{"formula": "scheelite-type BaWO₄", "case": "applied [001]–[110] shear of +2.25%", "xc": "mBEEF", "remark": "doubtful", "hole mass (harmonic mean over directions) [m_e]": 3.415}
{"formula": "WFeRu₆", "sg": "No. 123", "xc": "hybrid DFT (HSE06)", "remark": "not the ground state", "net moment [μB/atom]": 0.49}
{"formula": "infinite-layer nickelate GdNiO₂", "xc": "DFT (LDA)", "net moment [μB/atom]": 1.74}
{"formula": "BaCaMn₄As₄", "sg": "No. 6", "case": "(001)-plane biaxial strain: -1%", "xc": "PET-OMat-S (machine-learned potential)", "volume [Å³/atom]": 20.0}
{"formula": "antifluorite Rb2O", "sg": "Fm-3m", "case": "at 0.5 GPa", "xc": "hybrid DFT (HSE06)", "lattice constant a [Å]": 6.733, "density [g/cm³]": 4.068, "mean distance to the nearest neighbour [Å]": 2.915, "shortest distance from Rb to its first shell of neighbours [Å]": 2.915, "longest distance from Rb to its first shell of neighbours [Å]": 2.915, "change in volume [%]": -1.792, "experiment": "Rb2O (Fm-3m) at ambient pressure: density 4 g/cm³; Rb2O (cF12, Fm-3m) at ambient pressure: a = 6.75 Å"}
{"formula": "W₃Mo₂Ru₅", "sg": "No. 123", "xc": "MACE-MPA-0 (machine-learned potential)", "bulk modulus [GPa]": 277}
{"formula": "TaTiVZrS8", "sg": "P2/m", "xc": "r2SCAN+D3(BJ)", "density [g/cm³]": 4.341, "mean distance to the nearest neighbour [Å]": 2.442, "lattice constant a [Å]": 6.020, "lattice constant b [Å]": 3.461, "lattice constant c [Å]": 11.52, "β of the conventional cell [°]": 90.03}
{"formula": "UPdAs₂", "sg": "No. 129", "xc": "DFT-PBEsol", "volume [Å³/atom]": 18.1}
{"formula": "CaCd2AsSb", "sg": "P3m1", "xc": "optPBE-vdW", "elastic constant C44 [GPa]": 19.45, "Poisson's ratio (Hill average)": 0.283, "longitudinal speed of sound in a polycrystal [km/s]": 3.611, "transverse speed of sound in a polycrystal [km/s]": 1.987, "elastic Debye temperature [K]": 218.7}
{"formula": "Mg2AgAlTe4", "sg": "I-42m", "case": "-1.5% biaxial strain in the (100) plane", "xc": "PET-OMAD-S (machine-learned potential)", "volume [Å³/atom]": 31.3}
{"formula": "Ti3STe5", "sg": "P3m1", "xc": "HSE06+D3(BJ)", "remark": "doubtful: it includes the strain energy of another functional's geometry", "energy of formation [eV/atom]": -0.92}
{"formula": "Co₂NiCu₃Sn₂", "sg": "No. 6", "case": "-1% uniaxial strain parallel to [001]", "xc": "SevenNet-0 (machine-learned potential)", "volume [Å³/atom]": 13.5}
{"formula": "ScGe₂BiTe₅", "sg": "No. 156", "case": "under biaxial strain of -3% in the (0001) plane, other dimensions fixed", "xc": "hybrid DFT (HSE06)", "calculated band gap [eV]": 0.70}
{"formula": "Hf₇AlN₂", "sg": "No. 225", "xc": "BEEF-vdW", "bulk modulus [GPa]": 154}
{"formula": "α-Mg₂C₃", "case": "(001)-plane biaxial strain: -1%", "xc": "DFT (r2SCAN)", "mean electron mass [m_e]": 0.46}
{"formula": "Ni₂GeO₄", "sg": "No. 227", "case": "+3% uniaxial strain parallel to [110]", "xc": "DFT-PBEsol", "net moment [μB/atom]": 0.57}
{"formula": "Fe₂AuCo₂NiGa₂", "sg": "No. 115", "xc": "DFT (r2SCAN)", "remark": "doubtful: it relaxed to a cell whose proportions differ from the given one's by over 8%", "energy of formation [eV/atom]": -0.13}
{"formula": "B8 BeSe", "case": "at a pressure of 6 GPa", "xc": "DFT (r2SCAN)", "volume [Å³/atom]": 14.0}
{"formula": "cubic K2TeBr6", "sg": "Fm-3m", "case": "-1% uniaxial strain along [001]", "xc": "DFT (r2SCAN)", "volume [Å³/atom]": 34.6, "experiment": "unstrained K2TeBr6 (Fm-3m): volume 34.47 Å³/atom (diffraction)"}
{"formula": "TaNb₂MoS₈", "sg": "No. 25", "case": "at a pressure of 0.5 GPa", "xc": "HSE06+D3(BJ)", "density of states within about 0.4 eV of the Fermi level [states/eV per atom]": 0.372}
{"formula": "Ti₃CoPt₂Si₃", "sg": "No. 156", "case": "(0001)-plane biaxial strain: +1%", "xc": "DFT (r2SCAN)", "density of states within about 0.2 eV of the Fermi level [states/eV per atom]": 0.546, "energy relative to the unstrained cell [meV/atom]": 2.030, "mean in-plane stress, positive in tension [GPa]": 2.163}
{"formula": "Mn₃Se₄", "sg": "No. 227", "xc": "BEEF-vdW", "density of states within about 0.4 eV of the Fermi level [states/eV per atom]": 0.487, "spin polarisation near the Fermi level [%]": 73.18, "largest spin moment on one atom [μB]": 4.024}
{"formula": "Cd₃MgS₂Se₂", "sg": "No. 65", "case": "+1% [010] uniaxial strain, lateral dimensions fixed", "xc": "MACE-MPA-0 (machine-learned potential)", "energy relative to the unstrained cell [meV/atom]": 0.733, "uniaxial stress, positive in tension [GPa]": 1.062}
{"formula": "Hf₂ZrTiN₄", "sg": "No. 12", "case": "(100)-plane biaxial strain: -3%", "xc": "PET-MAD-S 1.6 (machine-learned potential)", "energy relative to the unstrained cell [meV/atom]": 24.87, "mean in-plane stress, positive in tension [GPa]": -12.09}